First-principles data

Compound, Symmetry, expt., Theory, Remark, Calculated Eg [eV]
TlC19F5, P3, -, HSE06, -, 0.09
cesium lithium hafnium oxide CsLiHfO₃, Cmcm, -, G0W0 with spin-orbit coupling, -, 6.90
Cs4Na2Tl2Pb7, P1, -, r2SCAN, -, 0.66
Rb2LiLuF6, Fm-3m, -, HSE06, -, 9.20
CoCs₆Se₂Br₅, I-4m2, -, r2SCAN, -, 0.00
rocksalt barium telluride, -, -, r2SCAN, -, 2.00
Ge5F12, P21/c, -, r2SCAN+rVV10, -, 4.95
Pr2SnS5, Pbam, -, r2SCAN, 4f levels left out, 0.15
copper cobalt fluoride CuCoF₆, C2, -, r2SCAN+U, -, 1.49
ReSeS (rhenium sulfide selenide), F-43m, "ReSeS (alloy, P-1): optical gap = 1.39 eV (exciton peak in optical absorption)", DD-r2SCANH with spin-orbit coupling, -, 0.95
NaSiH₃ (sodium silanide), R3m, -, HSE06, -, 3.18
Au₄I₃Cl, Pmm2, -, HSE06, -, 1.98
lithium neodymium selenide LiNdSe₂, R-3m, -, HSE06, 4f levels left out, 2.01
Zn₄Cs₃Sb₅O₁₈, P-62c, -, HSE06, -, 3.75
Na2HgO2, I4/mmm, -, r2SCAN, -, 2.10
InCa₄Br₂Cl, I4/mmm, -, r2SCAN+rVV10, -, 0.00